Simulation summary

ScGaO<sub>3</sub> in C2/m, -3% uniaxial deformation along [100] | PBEsol | mean atomic volume: 11.6 A^3/atom
Pb2CaTa3O9 in P4/mmm, +1% biaxial strain in the (001) plane | PBEsol | electronic DOS in a window of about ±0.4 eV centered on the Fermi energy: 0.355 states/eV per atom | strain energy E<sub>s</sub>: 3.230 meV/atom | average in-plane stress (tensile positive): 4.194 GPa
cubic perovskite barium titanium oxide | PBEsol | calculated bandgap energy: 1.77 eV; vs observed: band gap = 3.41 eV (thermal gap from high-temperature equilibrium conductivity (above 600 C), conductivity minimum vs PO2)
Ge3C in C2/m | r2SCAN | mean atomic volume: 16.8 A^3/atom
aluminum antimonide in F-43m | PBE | E<sub>f</sub>: -0.18 eV atom⁻¹; vs observed: formation enthalpy = -12.44 kcal/mol (sphalerite, 298 K, extrapolated from 800 K with constant ΔCp, solid-electrolyte emf)
hafnium tungsten molybdenum nitride HfWMo2N4 in P3m1, trigonal, under an applied pressure of 2.5 GPa | MS2 | calculated bandgap energy: 0.00 eV
Ba2ZrSnO6 in Fm-3m, at 6 GPa | r2SCAN | calculated bandgap energy: 5.20 eV; vs observed: BaZr0.5Sn0.5O3 (alloy, Pm-3m) at ambient pressure: band gap = 4.2 eV (UV-vis diffuse reflectance at room temperature)
GaAlAsSb in P3m1 | PBEsol | E<sub>f</sub>: -0.23 eV atom⁻¹
Cs<sub>3</sub>CoBr<sub>5</sub> in I4/mcm, ferromagnetic (101) sheets with alternating magnetization | rSCAN | largest on-site spin moment: 2.499 μ_B
Ru<sub>2</sub>Si in P-62m, at 5 gigapascals | r2SCAN | mean atomic volume: 13.1 A^3/atom
MgCd<sub>2</sub>S<sub>3</sub> in P6<sub>3</sub>mc, (10-10) in-plane biaxial strain of +1% | LDA | average electron effective mass: 0.15 m₀
ZrTiGe<sub>2</sub> in Amm2, (001) in-plane biaxial strain of -2% | LDA | a: 7.285 Å | b: 3.703 Å | c-axis length: 4.846 Å | density: 7.224 g/cm3 | average distance from each atom to its closest neighbor: 2.571 Å | distance from zirconium to the closest atom in its first coordination shell: 2.680 Å
MoO3, sheet, +1% biaxial strain in its plane | HSE06@PBE | calculated bandgap energy: 3.64 eV
HgCdSeTe in P3m1 | LDA | arithmetic mean of the Voigt and Reuss shear moduli: 13.73 GPa | isotropic Young's modulus in the Voigt–Reuss–Hill (VRH) scheme: 38.18 GPa | elastic constant C<sub>11</sub>: 79.63 GPa | elastic constant C<sub>12</sub>: 52.63 GPa | elastic constant C<sub>13</sub>: 43.45 GPa | elastic constant C<sub>33</sub>: 85.72 GPa
Nb<sub>2</sub>CoGaS<sub>2</sub> in Pm | PET-OMat-S (machine-learned potential) | E<sub>f</sub>: -0.58 eV atom⁻¹
fluorite-type Al2Pt in Fm-3m | vdW-DF-cx | E<sub>f</sub>: -0.86 eV atom⁻¹; vs observed: formation enthalpy = -0.8706 eV/atom (quoted from the de Boer and Pretorius compilations)
Sr3TiMoO7 in I4mm, +1% biaxial strain in the (100) plane | PBE | electronic DOS in a window of about ±0.4 eV centered on the Fermi energy: 0.232 states/eV per atom | strain energy E<sub>s</sub>: 2.271 meV/atom | average in-plane stress (tensile positive): 2.891 GPa
GaAlS<sub>3</sub> in Cm | SevenNet-0+D3(BJ) (machine-learned potential) | incompressibility: 76 GPa
Si<sub>5</sub>C<sub>3</sub> in P-43m | PET-MAD-S 1.6 (machine-learned potential) | E<sub>f</sub>: 0.13 eV atom⁻¹
InGa<sub>3</sub>Sb<sub>4</sub> in Pmm2, shear strain of +5.4% between the [001] and [100] directions | PBE+D3 | strain energy E<sub>s</sub>: 9.454 meV/atom | shearing stress: 1.837 GPa
Ba<sub>3</sub>TaSn<sub>2</sub>O<sub>9</sub> in P4/mmm, cell parameters taken from Ba<sub>3</sub>TaTi<sub>2</sub>O<sub>9</sub> | PBE | calculated bandgap energy: 0.00 eV
Th<sub>2</sub>Al in I4/mcm | PBEsol | lowest Γ-point phonon frequency excluding acoustic modes (imaginary reported as negative): 71.38 cm-1
Pb3SnSeTe3 in P4/mmm | PET-OMAD-S (machine-learned potential) | E<sub>f</sub>: -0.38 eV atom⁻¹
Bi<sub>2</sub>InGaO<sub>6</sub> in P-6m2 | MACE-MPA-0 (machine-learned potential) | mean atomic volume: 14.7 A^3/atom
Pb<sub>4</sub>As in I4/mmm, shear strain of +3% between the [100] and [001] directions | LDA | calculated bandgap energy: 0.00 eV
LaYNi<sub>2</sub>O<sub>6</sub> in P4/mmm | PBE | mean atomic volume: 10.9 A^3/atom
bismuth(III) telluride, 2D sheet, uniaxial strain of +1% parallel to the shortest primitive vector | HSE06@PBE | calculated bandgap energy: 1.39 eV
lithium scandium tetrafluoride in R-3m | rev-vdW-DF2 (remark: doubtful) | average electron effective mass: 7.94 m₀
nickel monoxide in R-3m | LDA+U | largest on-site spin moment: 1.693 μ_B; vs observed: ordered moment = 1.8 μB (NaCl type, rhombohedrally distorted, for Ni)
In<sub>3</sub>ScO<sub>6</sub> in R32 | SevenNet-0 (machine-learned potential) | E<sub>f</sub>: -2.08 eV atom⁻¹
GaAlN<sub>2</sub> in P3m1, P3m1 ordering, 12% unlike pairs | PBE | mean atomic volume: 11.2 A^3/atom
CaPd<sub>5</sub> in P6/mmm, shear strain of +2.25% between the [11-20] and [0001] directions | PBE | electronic DOS in a window of about ±0.2 eV centered on the Fermi energy: 0.850 states/eV per atom